formula & symmetry & case & method & remark & result & measured \\
\hline
Mo₂N₄NbZr & P2/m & -1.5% biaxial strain in the (001) plane & PBEsol & - & density of states within about 0.2 eV of the Fermi level 0.306 states/eV per atom; energy relative to the unstrained cell 9.995 meV/atom; mean in-plane stress, positive in tension -10.46 GPa & - \\
BInN₂ & Pmmn & - & LDA & - & mean electron mass 0.25 electron masses & - \\
C₂Mo₃N₄Ti₃ & P3m1 & - & PBE & - & energy of formation -0.8 eV per atom & - \\
Fe₂GaO₄ & Imma & +1% biaxial strain in the (100) plane & WC & - & net moment 0.1 μB per atom & unstrained Fe2GaO4 (spinel, Fd-3m): saturation moment per atom 0.667 μB (slowly cooled) \\
TaV₂ Laves phase & Fd-3m & - & RPBE & - & density of states at the Fermi level 1.918 states/eV per atom & - \\
N₂WZr & R-3m & - & PBE & - & density of states within about 0.2 eV of the Fermi level 0.443 states/eV per atom; mean Fermi velocity 6.295 10⁵ m/s & - \\
AgInSe2 & P3m1 & - & PET-OMat-S (machine-learned potential) & - & energy of formation -0.4 eV per atom & AgInSe2 (I-42d): formation enthalpy -241.8 kJ/mol \\
B2 CoFe & - & - & PBE & - & density of states within about 0.2 eV of the Fermi level 0.720 states/eV per atom; mean Fermi velocity 3.845 10⁵ m/s; spin polarisation near the Fermi level -56.51 %; largest spin moment on one atom 2.785 μB & ordered moment 2.9 μB (for Fe) \\
Cr₂Hf₃Sn₆ & Pmmn & - & PBE & - & volume 21 Å³ per atom & - \\
Ca₂LaO₆Ta & I4/m & - & PET-OMat-S (machine-learned potential) & without LO-TO splitting & top optical phonon 799 cm⁻¹ & - \\
MgZnSi2O6 & C2/c & +2.25% shear strain between [100] and [010] & rSCAN & doubtful: the cell may not be fully relaxed & calculated band gap 4.7 eV & - \\
InLiO₂ & R-3m & +1.5% uniaxial strain along [0001] & PBE+D3(BJ) & - & volume 11 Å³ per atom & - \\
OICl & R-3 & - & PBEsol & - & lattice constant a 15.59 Å; lattice constant c 6.513 Å; density 3.891 g/cm³; mean distance to the nearest neighbour 2.111 Å & - \\
InO₃Sc & R32 & - & PBE & - & energy of formation -2.5 eV per atom & - \\
Y2VPO8 & I-4m2 & - & PBEsol & - & volume 13 Å³ per atom & - \\
BiMn₂O₆Sb & R3 & - & PBE & - & net moment 0.8 μB per atom & - \\
ScBi2FeO6 & R3 & +2.4% biaxial strain in the (0001) plane & PBEsol & - & largest spin moment on one atom 3.936 μB; energy relative to the unstrained cell 12.49 meV/atom; mean in-plane stress, positive in tension 6.537 GPa & - \\
MoSe₄W & Pmma & +2% biaxial strain in the (100) plane & PBE+D3(BJ) & - & lattice constant a 12.66 Å; lattice constant b 3.346 Å; lattice constant c 5.796 Å; density 8.060 g/cm³; mean distance to the nearest neighbour 2.543 Å; shortest distance from W to its first shell of neighbours 2.541 Å & - \\
MoSe₂Te₂W & P3m1 & -1.5% biaxial strain in the (0001) plane & HSE06 & - & calculated band gap 1.0 eV & - \\
Ge₂NiPd & Pmc2₁ & -3% biaxial strain in the (001) plane & PET-MAD-S 1.6 (machine-learned potential) & - & volume 14 Å³ per atom & - \\
Al₂Mg₃N₄ & C2/c & - & HSE06@PBE & - & calculated band gap 4.0 eV & - \\
As₃Ga₂In & I-4m2 & +1.6% biaxial strain in the (001) plane, other dimensions held & RPBE & without LO-TO splitting & top optical phonon 228 cm⁻¹ & - \\
BaO₆Pb₂Sr & P4/mmm & - & r²SCAN & - & density of states within about 0.2 eV of the Fermi level 0.173 states/eV per atom & - \\
Zr2Cd & I4/mmm & on the lattice of Zr2Ag & PBEsol & - & density of states within about 0.2 eV of the Fermi level 1.142 states/eV per atom; mean Fermi velocity 3.168 10⁵ m/s; Drude plasma energy (mean over directions) 4.340 eV; Drude plasma energy (in the basal plane) 4.418 eV; Drude plasma energy (along c) 4.182 eV; resistivity times mean free path, ρλ (mean over directions) 10.51 10⁻¹⁶ Ω m² & - \\
InLiTe₂ & P-4m2 & - & PBE & - & density 4.638 g/cm³; mean distance to the nearest neighbour 2.776 Å; lattice constant a 4.539 Å; lattice constant c 6.552 Å; mean distance from the Li site to its 4 nearest neighbours 2.752 Å & InLiTe2 (tetragonal, I-42d): density 4.87 g/cm³ \\
Au₂InPd & P3m1 & - & LDA & - & calculated band gap 0.0 eV & - \\
FeGaO₃ & R3c & on the lattice of InFeO3 & PBEsol & - & net moment 1.0 μB per atom & unstrained FeGaO3 (orthorhombic Pc2_1n, Pna21): saturation moment per atom 0.09 μB (ceramic, 5 K, vibrating sample magnetometry) \\
CuAu-ordered Ga2PAs & P-4m2 & - & PET-OMAD-S (machine-learned potential) & - & volume 21 Å³ per atom & - \\
Al₂NbO₈Ta & Cm & -1% biaxial strain in the (010) plane & PBE & - & hole mass (harmonic mean over directions) 2.857 m_e; energy relative to the unstrained cell 2.972 meV/atom; mean in-plane stress, positive in tension -3.711 GPa & - \\
AgCu₂Sn & Pmn2₁ & +1% biaxial strain in the (001) plane & PBEsol & - & lattice constant a 4.482 Å; lattice constant b 5.075 Å; lattice constant c 5.462 Å; density 9.455 g/cm³; mean distance to the nearest neighbour 2.708 Å; shortest distance from Cu to its first shell of neighbours 2.687 Å & - \\
HMo & P4₂/mmc & on the lattice of TiH & optB86b-vdW & - & density of states within about 0.2 eV of the Fermi level 0.684 states/eV per atom; mean Fermi velocity 4.321 10⁵ m/s & - \\
diamond-cubic Sn & - & at 3 GPa & optB88-vdW & - & volume 35 Å³ per atom & Sn (Fd-3m) at ambient pressure: volume 34.19 Å³/atom (diffraction) \\